compound, symmetry, case, method, result, experimental value
SrCd15O16, Im-3m, -, hybrid DFT (HSE06), magnetic moment 0.00 μB/atom, -
Zr2Ga, I4/mcm, -, DFT (r2SCAN), mean atomic volume 20.4 A^3/atom, volume 20.39 Å³/atom (diffraction)
BaMg6Hg2, P4/mmm, -, DFT (r2SCAN), mean atomic volume 25.9 A^3/atom, -
NdRh2P2 (102) surface, P4/nmm, -, DFT (r2SCAN), electron work function 3.94 eV, -
SrCu4Si (010) surface, Cmmm, slab: large, RPBE, sulfur adsorption energy calculated with the RPBE functional -1.77 eV, -
Cd4BeTe5 (11-23) surface, R3m, -, DFT (r2SCAN), surface formation energy 0.28 J/m^2, -
Nb3Be2B2, Immm, -, DFT (r2SCAN), G 181 GPa; Young modulus 427 GPa, -
InWO4, Cmmm, -, r2SCAN+U, ρ_calc 8.29 g/cm^3; E_hull (compound itself excluded from the hull) -34 meV per atom, -